ordered Hg0.5Cd0.5S (P3m1) by PBEsol → shear modulus (Hill average) 16.26 GPa, Young's modulus (Hill average) 44.78 GPa, elastic constant C11 84.35 GPa, elastic constant C12 53.08 GPa, elastic constant C13 44.33 GPa, elastic constant C33 93.22 GPa
L12 YPt3 (Pm-3m), -1% biaxial strain in the (001) plane by PBEsol → density 16.87 g/cm³, mean distance to the nearest neighbour 2.843 Å, shortest distance from Pt to its first shell of neighbours 2.843 Å, longest distance from Pt to its first shell of neighbours 2.873 Å, strain normal to the (001) plane 1.049 %
beta-CoGa by r²SCAN → bulk modulus 203 GPa
Y2C (R-3m) by r²SCAN → resistivity times mean free path, ρλ (in the basal plane) 16.47 10⁻¹⁶ Ω m², resistivity times mean free path, ρλ (along c) 49.41 10⁻¹⁶ Ω m²
TaWGe (P3m1) by vdW-DF-cx → formation energy 0.31 eV/atom
rock salt SrO (Fm-3m) by r²SCAN → volume 17.3 Å³/atom; vs measured: volume 17.19 Å³/atom (298 K, diffraction)
LiBaAs (P-6m2), at 0.5 GPa by PBEsol → hole mass (harmonic mean over directions) 0.129 m_e
cubic CdF2, +2.25% biaxial strain in the (001) plane, other dimensions held by GW (G0W0 from PBE) → calculated band gap 5.21 eV; vs measured: unstrained CdF2 (cubic fluorite, Fm-3m): band gap 8.0 eV
Pt2Si (I4/mmm), +1.12% shear strain between [100] and [001] by PBEsol → lowest optical phonon at the zone centre (negative if imaginary) 137.4 cm⁻¹, electron-phonon coupling constant λ 0.264, electrons' mean free path at 300 K 36.10 nm
cubic Rb2Se by PBE → volume 44.4 Å³/atom; vs measured: volume 42.97 Å³/atom (diffraction)
Cd2STe (P-4m2), +1.5% biaxial strain in the (001) plane by PBEsol on HSE06 bands + SOC → electron mobility at 300 K (mean over directions) 662.9 cm²/(V s), electron mobility at 300 K (in the strained plane, on average) 658.5 cm²/(V s), electron mobility at 300 K (normal to the strained plane) 671.7 cm²/(V s), hole mobility at 300 K (mean over directions) 89.23 cm²/(V s), hole mobility at 300 K (in the strained plane, on average) 109.7 cm²/(V s), hole mobility at 300 K (normal to the strained plane) 48.34 cm²/(V s)
Hf (Fm-3m) by r²SCAN → electron-phonon coupling constant λ 0.979, electrons' mean free path at 300 K 2.605 nm; vs measured: Hf (P63/mmc): electron–phonon coupling constant 0.34 (by McMillan's formula, from Tc and Debye temperature, mu* = 0.13)
TiW3 (P4/mmm) by PBE → density of states within about 0.2 eV of the Fermi level 0.680 states/eV per atom, mean Fermi velocity 6.059 10⁵ m/s
CuWMoAl (F-43m) by PBEsol → phonon-limited resistivity at 300 K 16.9 μΩ cm
cubic Na3Sb (Fm-3m) by PBEsol → density 3.067 g/cm³, mean distance to the nearest neighbour 3.225 Å, lattice constant a 7.447 Å, mean distance from the Na site to its 8 nearest neighbours 3.225 Å; vs measured: Na3Sb (Na3As type, P63/mmc): density 2.67 g/cm³
LaAuGe (P6_3mc), +1.6% uniaxial strain along [0001] by r²SCAN → lattice constant a 4.471 Å, lattice constant c 8.346 Å, density 9.389 g/cm³, mean distance to the nearest neighbour 2.803 Å, shortest distance from Ge to its first shell of neighbours 2.593 Å, longest distance from Ge to its first shell of neighbours 2.593 Å; vs measured: unstrained LaAuGe (P63mc): a = 4.462, c = 8.161 Å (diffraction)
hexagonal ReB2 (P6_3/mmc) by vdW-DF-C09 (remark: doubtful: it includes the strain energy of another functional's geometry) → formation energy -0.49 eV/atom
B8P7N (P3m1) by PBEsol → density 3.053 g/cm³, mean distance to the nearest neighbour 1.834 Å, lattice constant a 6.222 Å, lattice constant c 5.147 Å, mean distance from N to its 4 nearest neighbours 1.675 Å, mean distance from P to its 4 nearest neighbours 1.953 Å
Nb3Ag (Pm-3m) by PBEsol → formation energy 0.23 eV/atom
GaP, on the lattice of GaAs by HSEsol → calculated smallest direct gap 1.722 eV; vs measured: unstrained GaP (F-43m): smallest direct gap 2.78 eV (E0 end point of the alloy series)
ordered Mg0.75Zn0.25Se (Cm) by PET-OMAD-S (machine-learned potential) → bulk modulus 49 GPa
hexagonal WC (P-6m2) by PBEsol → bulk modulus 410 GPa; vs measured: bulk modulus 384 GPa (WC type)
D022-TiGa3, -0.5% biaxial strain in the (001) plane by LDA → density of states within about 0.2 eV of the Fermi level 0.349 states/eV per atom, mean Fermi velocity 5.630 10⁵ m/s, energy relative to the unstrained cell 0.567 meV/atom, mean in-plane stress, positive in tension -1.513 GPa
Ta2RuAg (I4/mmm) by PET-OMAD-S (machine-learned potential) → lowest optical phonon at the zone centre (negative if imaginary) 115.3 cm⁻¹
InP, +2% uniaxial strain along [111] by PBEsol → lowest optical phonon at the zone centre (negative if imaginary) 288.4 cm⁻¹
CaC2-I (I4/mmm), -1.5% uniaxial strain along [110] by GLLB-SC → calculated smallest direct gap 3.974 eV
tetragonal YC2, +1.5% shear strain between [001] and [100] by LDA → density of states within about 0.2 eV of the Fermi level 0.245 states/eV per atom, mean Fermi velocity 9.761 10⁵ m/s, energy relative to the unstrained cell -0.013 meV/atom, shear stress 0.000 GPa
ordered Sc0.75Al0.25N (Pm-3m) by PBEsol → density 4.280 g/cm³, mean distance to the nearest neighbour 2.194 Å, lattice constant a 4.389 Å, mean distance from Sc to its 6 nearest neighbours 2.194 Å, mean distance from Al to its 6 nearest neighbours 2.194 Å
full-Heusler TiNi2Sn, at 2 GPa by LDA → density of states within about 0.2 eV of the Fermi level 0.617 states/eV per atom, mean Fermi velocity 3.227 10⁵ m/s
TlBiTe2 (C2/m) by PBEsol → lattice constant a 7.796 Å, lattice constant b 4.501 Å, lattice constant c 8.125 Å, density 8.221 g/cm³, mean distance to the nearest neighbour 3.188 Å, mean distance from Te to its 6 nearest neighbours 3.236 Å; vs measured: TlBiTe2 (rhombohedral, R-3m): density 8.06 g/cm³ (experimental density)
LiZnP (F-43m) by optB88-vdW → volume 16.0 Å³/atom; vs measured: volume 16.08 Å³/atom (diffraction)
LaNi2Si2 (I4/mmm) by r²SCAN → resistivity times mean free path, ρλ (along c) 10.78 10⁻¹⁶ Ω m²